Calculated properties

Crystal; Space group; observed; Functional; Calculated minimum direct energy gap [eV]
GeI2; P63mc; GeI2 (P-3m1): band gap = 2.59 eV (optical measurement); DSH; 2.811